NbRu2Al3 [P4/mmm]
functional: rMS-RPBEl
E_form: -0.6 eV/atom

Ag3 In2 [C2/m]
functional: MACE-MPA-0 (machine-learned potential)
E_form: 0.0 eV/atom

TaS2 [P21/c]
functional: SevenNet-l3i5 (machine-learned potential)
E_form: -0.9 eV/atom
experiment: TaS2 (P63/mmc): formation enthalpy -354 kJ/mol (powder, Kubaschewski's thermochemical tables)

Cu2 K1 Na1 S2 [Pnnm]
functional: GGA-PBEsol
remark: doubtful: it relaxed to a cell whose proportions differ from the given one's by over 8%
E_form: -0.7 eV/atom

Al1 Au1 Se2 [R-3m]
functional: MS2
remark: doubtful: it includes the strain energy of another functional's geometry
E_form: -0.5 eV/atom

HgCdSSe [Cm]
functional: N12
remark: doubtful: it includes the strain energy of another functional's geometry
E_form: -0.3 eV/atom

Ir4 Mg3 V1 [R-3m]
functional: SevenNet-0 (machine-learned potential)
E_form: -0.4 eV/atom

Cu1 Nb1 Ru2 [P4/mmm]
functional: LDA
remark: doubtful: it includes the strain energy of another functional's geometry
E_form: -0.1 eV/atom